Simulation summary

compound & symmetry & case & theory & remark & result & experiment \\
\hline
LiNbO3 & C2/m & - & MACE-MPA-0 (machine-learned potential) & - & V/N 12.7 Å³ per atom & LiNbO3 (R3c): volume = 10.62 Å³/atom (293 K, diffraction) \\
PtFeCo3Ni3 & P4mm & - & LDA & - & density of states within about 0.2 eV of the Fermi energy 1.199 states/eV per atom; spin polarisation near the Fermi level -62.47 %; maximum site-projected spin moment 2.657 Bohr magnetons & - \\
orthorhombic Hf$_2$TiSe$_6$ & Immm & - & PBEsol & - & total magnetic moment per atom 0.07 μ_B/atom & - \\
ordered SnS$_{0.5}$Se$_{0.5}$ & - & atomically thin sheet, in the Ge$_2$SSe lattice & PBEsol & - & ionization energy 4.22 eV & - \\
B2 LaMg & Pm$\bar{3}$m & - & PBE & - & density of states within about 0.2 eV of the Fermi energy 1.069 states/eV per atom; average Fermi velocity 3.351 10⁵ m/s & - \\
rhombohedral HfTa$_2$Nb$_2$C$_5$ & R$\bar{3}$m & - & PBEsol & - & density of states within about 0.2 eV of the Fermi energy 0.276 states/eV per atom & - \\
monoclinic magnesium titanate & C2/m & +3% (001) biaxial strain & MACE-MPA-0+D3(BJ) (machine-learned potential) & - & E(ε) − E(0) 14.81 meV atom⁻¹; average in-plane stress (tensile positive) 6.827 GPa & - \\
rhombohedral La$_2$NiZnS$_6$ & R$\bar{3}$ & +3% (0001) biaxial strain & LDA & doubtful: it includes the strain energy of another functional's geometry & E(ε) − E(0) 32.33 meV atom⁻¹ & - \\
orthorhombic AgLaI$_4$ & Pmc2$_1$ & - & SCAN & - & electron effective mass m* 1.05 m₀ & - \\
trigonal ordered Ge$_{0.125}$Si$_{0.875}$C & P3m1 & -1.5% uniaxial strain parallel to [0001] & PET-OMAD-S (machine-learned potential) & - & E(ε) − E(0) 3.762 meV atom⁻¹; applied uniaxial stress (σ > 0 for tension) -7.660 GPa & - \\
molybdenum rhenium sulfide Mo3ReS8 & P-6m2 & - & r2SCAN+D3(BJ)-ATM & - & density of states within about 0.4 eV of the Fermi energy 0.205 states/eV per atom; spin polarisation near the Fermi level 44.81 %; maximum site-projected spin moment 0.560 Bohr magnetons & - \\
monoclinic Ti$_2$Sn$_2$S$_5$Se$_3$ & Pm & in the Zr$_2$Sn$_2$S$_5$Se$_3$ lattice & rev-vdW-DF2 & - & density of states within about 0.4 eV of the Fermi energy 0.327 states/eV per atom & - \\
orthorhombic Ba$_3$TaTi$_2$O$_9$ & Cmmm & under uniaxial strain of +1% in the [001] direction, other dimensions fixed & PBEsol & - & mean nearest-neighbor separation 2.155 Å; shortest Ti–neighbor distance in the first coordination shell 1.978 Å; d$_{max}$ from Ti to its first coordination shell 2.045 Å & - \\
orthorhombic ordered Sn$_{0.4}$Si$_{0.1}$Ge$_{0.5}$ & Imm2 & +1.5% (001) biaxial strain & r²SCAN & - & d$_{max}$ from Sn to its first coordination shell 2.786 Å; (001) out-of-plane strain -1.235 % & - \\
monoclinic KNaH$_2$S$_2$ & Pm & -1% (001) biaxial strain & PBE & - & (001) out-of-plane strain 0.513 % & - \\
HfSiO4 & Cmmm & - & LDA (VWN) & - & calculated bandgap energy 1.70 eV & HfSiO4 (amorphous): band gap = 6.0 eV \\
trigonal ZrSn$_4$S$_{10}$ & P$\bar{3}$m1 & +1.6% (0001) biaxial strain & LDA (VWN) & - & calculated E$_g$^dir 1.193 eV & - \\
VO2F & P4/mmm & on the lattice of NbO2F & PBEsol & - & density of states within about 0.2 eV of the Fermi energy 0.351 states/eV per atom; average Fermi velocity 2.810 10⁵ m/s; maximum site-projected spin moment 0.162 Bohr magnetons & - \\
CuAu-ordered InGaP2 & P-4m2 & - & PBE & - & single-crystal elastic constant C33 104.6 GPa; single-crystal elastic constant C44 50.16 GPa; Poisson's ratio (Hill) 0.255; theoretical Vickers hardness (H$_v$, empirical model) 5.912 GPa; isotropic aggregate V$_P$ 5.230 km/s; transverse wave speed c$_T$ in a polycrystalline solid 3.001 km/s & - \\
monoclinic HfNb$_2$N$_3$ & P2/m & - & PBE & - & density of states within about 0.4 eV of the Fermi energy 0.417 states/eV per atom & - \\
monoclinic ordered Si$_{0.5}$Ge$_{2.5}$Sb$_4$ & Pm & - & LDA & - & formation energy per atom 0.29 eV per atom & - \\
tetragonal Mg$_{14}$CuCoO$_{16}$ & P4/mmm & - & PBEsol & doubtful & density of states within about 0.4 eV of the Fermi energy 0.215 states/eV per atom; spin polarisation near the Fermi level -46.27 %; maximum site-projected spin moment 2.341 Bohr magnetons & - \\
tetragonal lanthanum niobate & I4$_1$/a & (001) in-plane biaxial strain of +3%, no out-of-plane cell relaxation & PBEsol & - & average in-plane stress (tensile positive) 7.902 GPa & - \\
wurtzite boron arsenide & P6$_3$mc & - & GFN1-xTB (tight binding) & - & V/N 13.1 Å³ per atom & BAs (F-43m): volume = 13.63 Å³/atom (diffraction) \\
NiAgSn8 & C222 & - & r²SCAN & - & density of states within about 0.2 eV of the Fermi energy 0.386 states/eV per atom & - \\
trigonal Co$_3$Cu$_2$ & P3m1 & +1% (0001) biaxial strain & PBE & - & lattice parameter along the a axis 2.530 Å; cell length c 20.67 Å; crystallographic density D$_x$ 8.808 g/cm3; mean nearest-neighbor separation 2.483 Å; shortest Cu–neighbor distance in the first coordination shell 2.530 Å; d$_{max}$ from Cu to its first coordination shell 2.582 Å & - \\
WPtSi & Pnma & - & r²SCAN & - & calculated bandgap energy 0.00 eV & - \\
t-selenium & - & [1$\bar{1}$00]–[0001] shear strain: +2.25% & LDA & - & calculated bandgap energy 0.19 eV & unstrained Se (P3121): band gap = 1.8 eV (298 K) \\
hexagonal LaMg$_3$Si$_2$ & P6/mmm & - & PET-OMAD-S (machine-learned potential) & - & lowest optical-branch frequency at the BZ center (negative for an imaginary mode) 18.18 1/cm & - \\
trigonal InGaAlP$_3$ & P3m1 & -2% (0001) biaxial strain & GW (G0W0 from LDA) & - & calculated bandgap energy 1.76 eV & - \\
C15 ZrCo$_2$ & Fd$\bar{3}$m & - & PBE & - & crystallographic density D$_x$ 8.483 g/cm3; mean nearest-neighbor separation 2.577 Å; lattice parameter along the a axis 6.892 Å; average of the 6 shortest interatomic distances from the Co site 2.437 Å & density = 8.46 g/cm³, a = 6.96 Å (polycrystal, X-ray diffraction at room temperature) \\
orthorhombic Ag$_2$CuSn & Pmm2 & under uniaxial strain of +1% in the [001] direction, other dimensions fixed & PBE & - & density of states within about 0.2 eV of the Fermi energy 0.278 states/eV per atom & - \\